DFT results

formula	space group	method	volume [Å³ per atom]	experiment
monoclinic Ta2NbMoC3	Pm	DFT (PBEsol)	11.9	-
monoclinic Ge2Sb2SeSTe3	Cm	PET-MAD-S 1.6 (machine-learned potential)	30.2	-
monoclinic YScTa2O8	P2	DFT (PBE)	12.4	-
orthorhombic MgCd2Pb3O6	Imm2	rVV10	18.4	-
tetragonal Sc3Al2N5	I4/mmm	DFT (r2SCAN)	10.3	-
Ti6InGa	P-6m2	DFT (PBEsol)	16.6	-
cubic MgLuLi2	Fm-3m	DFT (PBE)	21.9	-
orthorhombic InGa2As3	Imm2	DFT (PBE)	25.6	-
cubic Zn4SnSiO8	F-43m	DFT (PBEsol)	10.6	-
ZrTiO4	P2/c	MACE-MPA-0 (machine-learned potential)	13.4	-
tetragonal CuO	P42/mmc	DFT (PBE)	11.2	CuO (C2/c): volume = 10.13 Å³/atom (diffraction)
cubic perovskite CsHgF3	Pm-3m	DFT (PBE)	20.4	volume = 19.09 Å³/atom (diffraction)
B20 PtAl	P213	DFT (PBE)	14.8	-
hexagonal Sr3GaN3	P63/m	DFT (PBEsol)	18.8	volume = 19.25 Å³/atom (235 K, diffraction)
monoclinic MgZn2Cd2O5	Cm	DFT (PBEsol)	13.4	-
trigonal YLuO3	P-3m1	DFT (PBE)	13.2	-
monoclinic Sn3S4Se2	C2/m	vdW-DF-C09	24.1	-
tetragonal PdPb2	I4/mcm	DFT (PBE)	24.4	volume = 22.95 Å³/atom (diffraction)
monoclinic SrCaSi4	P2/c	PET-OMAD-S (machine-learned potential)	21.0	-
monoclinic BiSb3Se3Te3	Cm	PET-MAD-S 1.6+D3(BJ) (machine-learned potential)	30.3	-
rhombohedral Li2TaNbO6	R3	DFT (PBE)	10.9	-
Sn2S2SeTe	Cm	rVV10	26.9	-
GaAl5As5P	Pmm2	DFT-LDA	21.9	-
HgZnS2	P3m1	Stillinger-Weber (force field)	22.3	-